DFT results

At the PET-OMat-S (machine-learned potential) level, Ni8Zn5HgGe2 in Cmmm shows an isotropic shear modulus μ (Hill approximation) of 29.47 GPa, a modulus of elasticity (Hill average) of 82.71 GPa, a frequency of the highest optical mode at Γ in the computed cell of 247.7 cm-1, a polycrystalline Poisson's ratio ν (Hill average) of 0.404, a longitudinal sound velocity v_l (polycrystalline) of 4.408 km/s and a transverse elastic wave velocity in the polycrystal of 1.773 km/s.
At the PBEsol level, the point defect Sr_i (q = 0) in Sr3LaPd4 intermetallic in No. 123 (32-atom supercell, elemental reference states) (remark: doubtful) shows an E_f of 3.0 eV.
According to PBEsol, a (11-20)-oriented iron(II) carbodiimide surface in No. 194 (6.1 Å thick film) (remark: not the ground state) has a nearest-neighbor distance averaged over all atoms of 1.399 Å, a slab thickness between the outermost nuclei of 4.410 Å and a minimum atomic pair distance r_min of 1.224 Å.
According to HISS+SOC, the (100) surface of Ba2MgB2S6 in C2/m (9.9 Å film) (remark: doubtful: it includes the strain energy of another functional's geometry) has a surface energy σ of 0.4 J/m².
According to PBEsol, a (001)-cut slab of metallic rhodium (slab thickness of about 9 Å) has a cell length a of 2.680 Å, a nearest-neighbor distance averaged over all atoms of 2.633 Å and a geometric thickness (center to center of the outermost atoms) of 7.440 Å.
At the PBEsol level, a (010)-oriented sodium carbide surface in No. 71 (10.8 Å thick film) shows a calculated minimum direct energy gap of 3.144 eV.
At the r²SCAN+SOC level, a (100)-oriented Pt10GeSi4 surface in No. 12 (10.2 Å thick film) (remark: doubtful: it includes the strain energy of another functional's geometry) shows a surface energy σ of 1.6 J/m².
According to r2SCAN, a (110)-oriented surface of Ba2AuCu intermetallic in No. 225 (11.0 Å thick film) has an E_vac − E_F of 2.2 eV.
According to HSE06, lithium indium sulfide in No. 33 has a cell length a of 6.933 Å, a unit-cell parameter b of 8.097 Å, a lattice constant c of 6.523 Å, a crystal density of 3.372 g/cm^3, a nearest-neighbor distance averaged over all atoms of 2.450 Å and a minimum atomic pair distance r_min of 2.443 Å. Measurements on it find a = 6.887, b = 8.05, c = 6.474 Å (diffraction, on the paper's own axes) and a density of 3.44 g/cm³ (single crystal, annealed, rose-coloured).
According to PBEsol, the point defect Ti_Sc (site 2 of 3) in Sc5Si6 (scandium silicide) in No. 10 (site fraction 1/20) has a substitution energy of 0.3 eV.
According to r²SCAN+D3(BJ), a neutral Pt vacancy (site 2 of 5) in Pt5SSe8Te in P3m1 (45-atom cell, from the pure elements) has an E_f of 3.2 eV.
At the PBEsol+DMFT level, a (11-20)-oriented surface of MnPdS2 (manganese palladium sulfide) in No. 166 (4.7 Å thick film) shows a maximum dynamically screened moment of a d shell in the paramagnetic state of 4.038 μ_B and a largest equal-time local magnetic moment of any d shell of 4.144 μ_B.
At the r2SCAN level, K2OsRuO6 (potassium osmium ruthenium oxide) in No. 166 (remark: doubtful) shows a calculated energy band gap of 0.0 eV.
At the optB86b-vdW level, the point defect H_i (q = 0) in RbLiPdF6 (rubidium lithium palladium fluoride) in No. 149 (27-atom supercell) shows a M_tot per cell of 1 μ_B and a maximum spin magnetic moment on a single atom of 0.646 μ_B.
At the HSE06 level, Zr2Nb3Fe in R-3m shows a second-order elastic constant C33 of 245.5 GPa, a second-order elastic constant C44 of 63.92 GPa and a polycrystalline Poisson's ratio ν (Hill average) of 0.328.
According to r²SCAN+rVV10, a (010)-oriented surface of Cs6AlSb3 (cesium aluminum antimonide) in No. 11 (12.9 Å thick film) has an ionization potential of 2.3 eV.
At the HISS level, the point defect Sb_Rh (q = 0) (11-fold site) in SrRh6SbAs3 in No. 187 (33-atom supercell) shows a density of states N(E) averaged over approximately E_F ± 0.4 eV of 0.365 states/eV per atom.
According to r²SCAN+rVV10, the point defect B_Si in magnesium orthosilicate in No. 164 (site fraction 1/6) has a substitution energy of 4.2 eV.
At the r²SCAN+SOC level, the point defect P_Te in Zr5Te4 (zirconium telluride) in No. 87 (site fraction 1/12) shows a density of states N(E) averaged over approximately E_F ± 0.4 eV of 0.667 states/eV per atom.
According to HSE06, CdHgSTe in I212121 has a calculated widest gap in the density of states around E_F of 0.667 eV and a calculated HOMO-LUMO gap of 0.667 eV.
According to HSE06, Pd3Cu7 intermetallic in No. 12 has a density of states N(E) averaged over approximately E_F ± 0.2 eV of 0.203 states/eV per atom.
At the mBEEF level, the point defect Zr_Cu in 2H delafossite copper(I) aluminate (site fraction 1/8) (remark: doubtful: the moment doesn't fit the electron count, so bands are partly filled on this k-mesh) shows a M_tot per cell of 1.56 μ_B and a maximum spin magnetic moment on a single atom of 0.568 μ_B.
According to r2SCAN, the (111) surface of Ra2Sn in Fm-3m (4.9 Å film) has a surface energy σ of 0.3 J/m².
According to PBEsol, a (001)-oriented surface of BaSr intermetallic in No. 141 (9.6 Å thick film) has a surface energy σ of 0.4 J/m².